* GaAl₂B₃N₆ (space group #156), shear strain of +3% between the [112̄0] and [11̄00] directions: mBJ mh* (harmonic average over directions) 0.801 m₀
* ScIn₃O₆ (space group #155), ordered R32 structure with 50% unlike-atom pairs: TPSS (remark: doubtful) mh* (harmonic average over directions) 2.020 m₀
* GaAl₃P₂Sb₂ (space group #115): r²SCAN+D3(BJ) mh* (harmonic average over directions) 0.245 m₀, G_VRH 40.82 GPa, polycrystalline Young's modulus (Hill) 103.2 GPa, elastic constant C11 137.7 GPa, elastic constant C12 29.53 GPa
* Mg₂CdZn₃O₆ (space group #156): DFT (PBEsol) mh* (harmonic average over directions) 0.685 m₀
* WMoSe2Te2 (space group P3m1), +2.25% biaxial strain in the (0001) plane: DFT (PBEsol) mh* (harmonic average over directions) 0.868 m₀
* B₆Sb (space group #166): DFT (PBEsol) mh* (harmonic average over directions) 0.517 m₀, G_VRH 136.6 GPa, polycrystalline Young's modulus (Hill) 322.0 GPa, elastic constant C11 386.3 GPa, elastic constant C12 117.4 GPa
* SnZnO₂ (space group #156): PBEsol+U mh* (harmonic average over directions) 2.280 m₀
* Ge₃SiO₈ (space group #12), [001] axis strained uniaxially by +2%: LAK mh* (harmonic average over directions) 1.374 m₀, strain-induced change in total energy 2.616 meV/atom, stress along the uniaxial loading direction (positive for tension) 5.205 GPa
* AlB₄N₃P₂ (space group #8): rev-vdW-DF2 mh* (harmonic average over directions) 0.505 m₀
* K₂Na₃Ag₃Se₄ (space group #8), under biaxial strain of -2% in the (001) plane: DFT (PBE) (remark: doubtful) mh* (harmonic average over directions) 0.862 m₀
* Al₄As₃P (space group #215): DFT (PBE) mh* (harmonic average over directions) 0.251 m₀, G_VRH 41.65 GPa, polycrystalline Young's modulus (Hill) 104.5 GPa, elastic constant C11 109.2 GPa, elastic constant C12 51.69 GPa
* CdP₂SnS₆ (space group #148), ordered R3̄ structure with 100% unlike-atom pairs: optB88-vdW mh* (harmonic average over directions) 1.124 m₀
* LaYAl₂O₆ (space group #121), under 3 GPa pressure: DFT (PBE) mh* (harmonic average over directions) 1.056 m₀
* wurtzite AlSb (space group #186), under biaxial strain of +2.25% in the (0001) plane: AM05 mh* (harmonic average over directions) 0.175 m₀ [expt.: unstrained AlSb (zincblende, F-43m): hole mass 0.4 m_e (300 K)]
* rhombohedral WS₂: PBE+D3(BJ) mh* (harmonic average over directions) 0.625 m₀ [expt.: WS2 (single layer, P63/mmc): hole mass 0.39 m_e (monolayer, film, 300 K, parabolic fit of ARPES bands)]
* Sc₂GeHfO₇ (space group #8): DFT-LDA (remark: doubtful) mh* (harmonic average over directions) 3.027 m₀
* Pb₂ZrTiO₆ (space group #99), [110] axis strained uniaxially by -1%: SCAN mh* (harmonic average over directions) 0.533 m₀, strain-induced change in total energy 0.646 meV/atom, stress along the uniaxial loading direction (positive for tension) -1.596 GPa
* AlB₅N₆ (space group #38), under 4.5 GPa pressure: rev-vdW-DF2 (remark: doubtful) mh* (harmonic average over directions) 1.138 m₀
* Li2TaNbO6 (space group Fm-3m), at 10 GPa: r2SCAN meta-GGA (remark: doubtful) mh* (harmonic average over directions) 1.560 m₀
* Li₂Pd₄BiAsO₈ (space group #99): DFT (PBE) mh* (harmonic average over directions) 0.987 m₀
* InSb₃S₆ (space group #160): PBE+D3 mh* (harmonic average over directions) 0.733 m₀
* Zn₇S₆Se (space group #44), under biaxial strain of -1% in the (001) plane: r2SCAN meta-GGA mh* (harmonic average over directions) 0.450 m₀, strain-induced change in total energy 1.254 meV/atom, direction-averaged in-plane stress σip (positive for tension) -0.933 GPa
* Mg₂SnSe₃ (space group #164): r2SCAN meta-GGA mh* (harmonic average over directions) 0.358 m₀
* Cd₄S₃Se (space group #160), under biaxial strain of -1% in the (0001) plane: PBE+D3(BJ) mh* (harmonic average over directions) 0.307 m₀